Simulation summary

formula, space group, case, method, remark, result, experiment
SrAl2C2, P-3m1, -, r2SCAN+SOC, -, E_form -0.27 eV atom⁻¹, -
LiBaScSb2, "I-4m2, #119", -, DFT (PBEsol), -, elastic constant C44 21.81 GPa; Poisson's ratio νH in the Hill approximation 0.272; isotropic aggregate VP 3.562 km/s; transverse sound velocity vt of the polycrystalline aggregate 1.993 km/s; Debye temperature derived from elastic moduli 215.7 K, -
GaAl4N5, "R3m, #160", -, DFT (r2SCAN), -, cell volume per atom 10.6 A^3/atom, -
GeFBr, C2/m, -, r2SCAN+rVV10, -, lowest optical-branch frequency at the BZ center (negative for an imaginary mode) 40.15 cm⁻¹, -
In3Al2GaN6, C2/m, -, hybrid DFT (HSE06), -, cell volume per atom 10.5 A^3/atom, -
Mn5Ga, "Cmmm, #65", -, DFT (PBEsol), -, E_form -0.07 eV atom⁻¹, -
argyrodite Li6PO5Cl, -, -, DFT (r2SCAN), -, computed band-gap energy 6.41 eV, -
KLaHf2O6, "P4/mmm, #123", constrained to the KLaTi2O6 lattice, SCAN, -, computed band-gap energy 4.14 eV, -
KRb3Tl2I6, "C2, #5", -, DFT (r2SCAN), -, highest Γ-point phonon frequency of the simulation cell 103.7 cm⁻¹; mixing enthalpy with respect to Immm K2TlI3 and Immm Rb2TlI3 0.814 meV per atom, -
B2 TiCo, "Pm-3m, #221", +2.25% shear deformation between [001] and [110], MEAM (force field), -, lowest optical-branch frequency at the BZ center (negative for an imaginary mode) 295.9 cm⁻¹, -
Li2ZnPbO4, "I-42m, #121", constrained to the Li2CdPbO4 lattice, r2SCANh, -, computed band-gap energy 1.61 eV, -
rhombohedral WS2, -, "under uniaxial strain of -2.4% in the [1-100] direction, other dimensions fixed", GFN1-xTB (tight binding), doubtful: it relaxed to a cell whose proportions differ from the given one's by over 8%, lowest optical-branch frequency at the BZ center (negative for an imaginary mode) 310.7 cm⁻¹, -
In3Ga2AsSb4, Imm2, -, DFT (r2SCAN), -, "lowest optical-branch frequency at the BZ center (negative for an imaginary mode) 35.84 cm⁻¹; lattice thermal conductivity at 300 K, averaged over x, y and z 11.41 W/m·K; Tr(κL)/3 at 300 K with zero isotopic mass variance 11.49 W/m·K", -
2H-WTe2, -, -, GW (G₀W₀@HSE06), -, "computed direct gap Eg,dir 1.403 eV", -
NaSnI3, "Cmc21, #36", -, DFT-LDA, -, CBM effective mass 0.46 mₑ, -
Na3In2GaO6, "C2/m, #12", -, DFT (r2SCAN), -, average distance from the Na site to its 2 nearest neighbors 2.461 angstrom, -
AgTlSnF6, "P312, #149", -, LAK, doubtful: it includes the strain energy of another functional's geometry, E_form -2.44 eV atom⁻¹, -
Ca2PdIn, P4/mmm, -, HSEsol, -, density of states N(E) averaged over approximately EF ± 0.2 eV 0.380 states/eV per atom, -
Ba2TiPbO6, Fm-3m, -, hybrid DFT (HSE06), -, computed band-gap energy 2.95 eV, -
PbO, "Imm2, #44", -, TASK, -, "computed direct gap Eg,dir 2.817 eV", "PbO (P4/nmm): smallest direct gap 2.84 eV (300 K, optical absorption)"
CaLi2S2, "P-3m1, #164", -, mBEEF, -, directional harmonic mean hole mass ⟨1/mh*⟩⁻¹ 0.713 mₑ, -
AlB2P3, P3m1, +0.75% uniaxial strain along [0001], HSEsol, -, computed band-gap energy 0.65 eV, -
HgIn4As4S, "R3m, #160", constrained to the HgIn4P4S lattice, SevenNet-0+D3(BJ) (machine-learned potential), without LO-TO splitting, highest-frequency Γ mode without LO–TO splitting 338 cm⁻¹, -
Ni5PtCu4Ga2, "C2/m, #12", -, hybrid DFT (HSE06), doubtful: it relaxed to a cell whose proportions differ from the given one's by over 8%, E_form -0.17 eV atom⁻¹, -